crystal & symmetry & system & functional & remark & result & measured \\
\hline
TiSiC2 & P3m1 & P substituting for C (site 2 of 6), 1 in 24 & DFT-LDA & doubtful: it includes the strain energy of another functional's geometry & substitution energy 1.2 eV & - \\
NaO3Br & P213 & (001) surface, 10.0 Å film & MACE-MPA-0 (machine-learned potential) & - & surface energy 0.2 J m⁻² & - \\
Ti2NiMnO6 & #146 & - & revPBE & - & largest local spin magnetic moment μ$_{spin}$ 4.316 μB & - \\
WSn2 & P6222 & (0001) surface, 7.5 Å film & DFT (PBE) & - & nearest-neighbor distance averaged over all atoms 2.827 Å; slab thickness d between the centres of the outermost atoms 5.366 Å; shortest interatomic distance 2.706 Å & - \\
AuBr & P4$_{2}$/ncm, tetragonal & nanosheet, 3 layers & PBE0@PBE & - & calculated minimum direct energy gap 3.270 eV & - \\
InGaPSb & R3m, rhombohedral & (11-20) surface plane, 6.4 Å film & MACE-MPA-0 (machine-learned potential) & - & surface energy 0.3 J m⁻² & - \\
RuNi & - & (110)-oriented film, about 9 Å thick ({100} on the underlying cubic axes) & revPBE & - & average DOS within approximately ±0.2 eV of the Fermi level 1.601 states/eV per atom & - \\
GeSb$_{2}$Se$_{4}$ & R-3m, rhombohedral & (11-20) surface plane, 3.8 Å film & r2SCAN meta-GGA & - & valence band maximum below the vacuum level 5.4 eV & - \\
TaAs & I4$_{1}$md, tetragonal & (100) surface plane, 3.4 Å film & DFT (PBE) & doubtful: the gap is so narrow that the bands may be crossed or inverted & calculated band gap 0.1 eV & - \\
TiIrO4 & Cmmm & Al substituting for Ir, 1 in 4 & r2SCAN meta-GGA & - & average DOS within approximately ±0.4 eV of the Fermi level 0.343 states/eV per atom & - \\
PdZnAl & - & (110) film, about 8 Å thick & DFT (PBEsol) & - & workfunction 4.1 eV & - \\
HfCl$_{4}$ & P-1, triclinic & $\mathrm{Vac_{Hf}}^{×}$, 30-atom cell, Cl-rich & PET-OMat-S+D3(BJ) (machine-learned potential) & - & defect formation energy -0.2 eV & - \\
Ge3Si3C2 & R3m & - & DFT (PBE) & - & average DOS within approximately ±0.4 eV of the Fermi level 0.135 states/eV per atom & - \\
layered LiNbO$_{2}$ & - & - & HSE06@PBE & - & calculated minimum direct energy gap 2.378 eV & - \\
W$_{4}$SSe$_{7}$ & P3m1, trigonal & $\mathrm{S_{W}}^{×}$ (site 1 of 4), 36-atom cell, from the pure elements & SevenNet-0 (machine-learned potential) & doubtful: it includes the strain energy of another functional's geometry & defect formation energy 4.1 eV & - \\
Lu2Si2O7 & C2/m & (110) surface, 15.8 Å film & r2SCAN meta-GGA & doubtful: it includes the strain energy of another functional's geometry & surface energy 1.2 J m⁻² & - \\
bct In & - & - & DFT-LDA & - & average DOS within approximately ±0.4 eV of the Fermi level 0.454 states/eV per atom & - \\
MgO & I4/mmm, tetragonal & $\mathrm{P_{O}}$, under -1.2% of biaxial strain in the (001) plane, 1 in 16 & DFT (PBE) & - & net magnetic moment of the simulation cell (spin only) 1 μB; largest local spin magnetic moment μ$_{spin}$ 0.299 μB & - \\
TaNbN$_{2}$ & Pmm2, orthorhombic & $\mathrm{P_{N}}$ (next to 2 Nb and 4 Ta), 1 in 16 & DFT (PBE) & doubtful: it includes the strain energy of another functional's geometry & substitution energy 2.7 eV & - \\
YSi$_{2}$NbO$_{8}$ & I-4, tetragonal & $\mathrm{N_{O}}$ (site 1 of 2), 1 in 16 & DFT (PBEsol) & - & net magnetic moment of the simulation cell (spin only) 1 μB & - \\
Si$_{6}$C$_{5}$Ge & Pmm2, orthorhombic & $\mathrm{Ge_{C}}^{×}$ (site 1 of 3), 48-atom cell, from the pure elements & r2SCAN meta-GGA & - & defect formation energy 3.9 eV & - \\
In$_{2}$GaB$_{3}$N$_{3}$P$_{3}$ & P31m, trigonal & - & BLYP & doubtful: it includes the strain energy of another functional's geometry & heat of formation -0.2 eV/atom & - \\
KNaSe & F-43m, cubic & $\mathrm{Sr_{K}}$, 25% Sr & WC & doubtful & net magnetic moment of the simulation cell (spin only) 0.480 μB; largest local spin magnetic moment μ$_{spin}$ 0.014 μB & - \\
zinc-blende InAs & F-43m & - & DFT-LDA & - & volume 28 Å³ per atom & volume = 27.79 Å³/atom (diffraction) \\